HSE06 run on Cs2LiGaCl6 (space group Fm-3m), at 1 GPa finished: calculated E_g = 4.08 eV
PBEsol run on Ga3Ge (space group Fm-3m) finished: E_form = 0.08 eV/atom
PBEsol run on K2NaLiSSe (space group Pmm2), (100)-plane biaxial strain: -1% finished: V/N = 24.5 Å3/atom
r²SCAN run on ZnCdGeSiAs4 (space group I-4) finished: D(E) averaged from about 0.4 eV below to about 0.4 eV above E_F = 0.107 states/eV per atom, ω_max(Γ) of the simulation cell = 388.9 cm-1, E_mix (ref. Zn2GeSiAs4 and Cd2GeSiAs4, both I-42m) = 7.508 meV per atom
r²SCAN run on CdCN2 (space group R-3m), uniaxially strained by -0.75% along [11-20] finished: lattice parameter c = 14.57 angstrom, theoretical density = 4.805 g/cc, average nearest-neighbor distance = 1.512 angstrom, shortest C nearest-neighbour distance = 1.228 angstrom, distance from carbon to the furthest atom in its first coordination sphere = 1.228 angstrom, average lateral strain = 0.214 % [experiment: unstrained CdCN2 (R-3m): a = 3.532, c = 14.555 Å (diffraction)]
r²SCAN run on Ga2Al2P3Sb (space group R3m) finished: lattice parameter a = 3.983 angstrom, lattice parameter c = 39.18 angstrom, theoretical density = 3.776 g/cc, average nearest-neighbor distance = 2.396 angstrom
HISS run on HfTi2Fe3Al6 (space group Imm2) finished: V/N = 13.4 Å3/atom
DD-r2SCANH run on chalcopyrite ZnSiN2 finished: calculated direct band gap = 5.399 eV